* anatase TiO2 [I41/amd]: DFT-PBEsol V/N 11.4 Å^3/atom; vs measured: volume 11.37 Å³/atom (298 K, diffraction)
* Sn3GeSi2N8 [#6], +1% uniaxial strain along [001]: SevenNet-0 (machine-learned potential) V/N 14.0 Å^3/atom